Calculated properties

Crystal & Space group & System & Method & Volume [Å³ per atom] & measured \\
\hline
cubic Hf$_{3}$Tc$_{4}$Zn & Im-3m, No. 229 & - & r²SCAN & 16.4 & - \\
trigonal TiV$_{2}$N$_{3}$ & P-3m1, No. 164 & - & r²SCAN & 9.2 & - \\
monoclinic Ti$_{3}$Mn$_{5}$Al & C2/m, No. 12 & - & r²SCAN & 14.4 & - \\
orthorhombic Ba$_{5}$GeN$_{2}$ & Pmmn, No. 59 & - & r2SCAN+rVV10 & 29.6 & - \\
tetragonal Cu$_{2}$WO$_{6}$ & P4$_{2}$/mnm, No. 136 & non-spin-polarized & r²SCAN & 10.3 & - \\
monoclinic YHfSnN$_{3}$ & P2$_{1}$/m, No. 11 & - & r2SCAN+rVV10 & 15.9 & - \\
Cd4BeO5 & I41/amd & - & r²SCAN & 12.3 & - \\
orthorhombic SnSiSe$_{3}$ & Ibam, No. 72 & - & rev-vdW-DF2 & 29.6 & - \\
monoclinic NaReSiO$_{6}$ & P2/c, No. 13 & - & r²SCAN & 13.6 & - \\
CsCl-type LuPd & Pm-3m, No. 221 & - & r²SCAN & 19.9 & volume 20.04 Å³/atom (diffraction) \\
monoclinic BiCu$_{4}$O$_{4}$ & C2/m, No. 12 & - & r2SCAN+rVV10 & 13.4 & - \\
Li2Zr2IrPtAlSn & R3m & - & HSEsol & 15.9 & - \\